Simulation summary

We ran r2SCAN meta-GGA on Ni2Pt4GeSi5 in Pm (remark: doubtful: it includes the strain energy of another functional's geometry) and found that its enthalpy of formation is -0.46 eV per atom.
We ran PET-OMat-S (machine-learned potential) on a neutral Co-on-Ta antisite in intermetallic TaWCo3Cu in R3m (24-atom simulation cell, with respect to the elemental phases) and found that its defect formation energy is 1.00 eV.
We ran GGA-PBE on SnGe2CSi8 in C2 (remark: doubtful: it includes the strain energy of another functional's geometry) and found that its enthalpy of formation is 0.19 eV per atom.
When the (110) surface of IrInBi in F-43m (9.1 Å film) is calculated with r2SCAN meta-GGA, the density of electronic states g(E) within roughly 0.2 eV on either side of the Fermi level is 0.500 states/eV per atom.
When Ge substituting for In (site 2 of 2) in In3Al2GaAs3Sb3 in Cm (11.1% Ge doping) is calculated with GGA-PBE, the density of electronic states g(E) within roughly 0.4 eV on either side of the Fermi level is 0.125 states/eV per atom.
We ran GGA-PBE on a (11-20)-oriented surface of ScInAlN3 (scandium indium aluminum nitride) in P3m1 (thickness t = 9.4 Å) and found that its IP is 3.99 eV.
When Cd substituting for Al (site 1 of 2) in ScIn2Al2N5 (scandium indium aluminum nitride) in R3m (25% Cd doping) is calculated with GGA-PBEsol, the length of lattice vector a is 3.361 Å, the lattice constant c is 42.12 Å, the average distance from the dopant site to its 4 nearest neighbors is 2.191 Å and the volume change per atom is 4.189 %.
When a (10-10)-oriented surface of HfTi2N3 (hafnium titanium nitride) in P-3m1 (thickness t = 5.3 Å) is calculated with AM05, the density of electronic states g(E) within roughly 0.2 eV on either side of the Fermi level is 0.510 states/eV per atom.
When a (11-20)-oriented surface of Cd3SeTe2 in P3m1 (thickness t = 6.7 Å) is calculated with GGA-PBE, the CBM depth below vacuum is 3.55 eV.
When intermetallic FeNi2 in Pmmm is calculated with DFT-LDA, the density of electronic states g(E) within roughly 0.2 eV on either side of the Fermi level is 1.048 states/eV per atom, the DOS spin polarization near EF is -61.56 % and the maximum local spin moment is 2.599 Bohr magnetons.
We ran GGA-PBEsol on a (0001)-oriented surface of intermetallic Hg3Li in P6_3/mmc (thickness t = 9.6 Å) (remark: doubtful: it includes the strain energy of another functional's geometry) and found that its surface formation energy is 0.62 J/m^2.
When the (11-20) surface of PtNiAl3 in P3m1 (6.2 Å film) is calculated with DFT-LDA, the density of electronic states g(E) within roughly 0.2 eV on either side of the Fermi level is 0.390 states/eV per atom.
We ran GGA-PBEsol on a (11-20)-oriented surface of VMoN2 (vanadium molybdenum nitride) in P-6m2 (thickness t = 4.2 Å) and found that its density of electronic states g(E) within roughly 0.2 eV on either side of the Fermi level is 0.891 states/eV per atom.
We ran PBEsol+D3 on a (010)-oriented surface of SnSiO4 in Cmmm (thickness t = 6.5 Å) and found that its theoretical bandgap energy is 1.55 eV.
When InTe in R3m is calculated with PET-MAD-S 1.6+D3(BJ) (machine-learned potential), the enthalpy of formation is -0.47 eV per atom. Experimentally, InTe (I4/mcm) has a formation enthalpy of -17.2 kcal/mol (298 K).
When a (11-20)-oriented surface of L1₁-ordered PtCu (thickness t = 8.2 Å) is calculated with GGA-PBEsol, the density of electronic states g(E) within roughly 0.2 eV on either side of the Fermi level is 0.833 states/eV per atom.
When a nanosheet of Sb2Se3 in Pnma (1-layer slab) is calculated with HSE03, the theoretical minimum vertical band gap is 1.226 eV. When bulk Sb2Se3 (Pnma) is measured, the smallest direct gap is 1.22 eV.
When GaScAl2O6 (gallium scandium aluminum oxide) in P2_1/c is calculated with r2SCAN meta-GGA, the atomic volume is 9.8 Å³ per atom.
We ran PW91 on a neutral Si-on-Sn antisite (site 2 of 2) in Sn2Ge5Si5 in P1 (36 atoms/cell) and found that its theoretical largest gap near EF is 0.254 eV and its theoretical E_LUMO − E_HOMO is 0.254 eV.
When a (110)-oriented surface of 3C-GaP (thickness t = 5.8 Å) is calculated with r2SCAN meta-GGA, the IP is 5.64 eV. When it is measured, the ionisation energy is 5.95 eV ((110) face).
We ran GGA-PBEsol on a nanosheet of In2SeS (remark: doubtful) and found that its CBM depth below vacuum is 4.57 eV.
When the (110) surface of L10 NiFe in P4/mmm (8.7 Å film) is calculated with PET-OMat-S (machine-learned potential), the surface formation energy is 2.49 J/m^2.
When a film, in (11-20) orientation, of ScB2 (scandium boride) (≈8 Å thick, Sc → Zr substitution at the outermost Sc sites) is calculated with GGA-PBEsol, the mean NN distance is 1.982 Å, the geometric thickness (center to center of the outermost atoms) is 6.405 Å and the distance from a substituent to the closest unsubstituted atom of the slab is 2.541 Å.
We ran LAK on cubic BaSnO3 in Pm-3m and found that its theoretical largest gap near EF is 2.529 eV and its theoretical E_LUMO − E_HOMO is 2.529 eV. Experimentally, BaSnO3 (Pm-3m) has a band gap of 3.0 eV.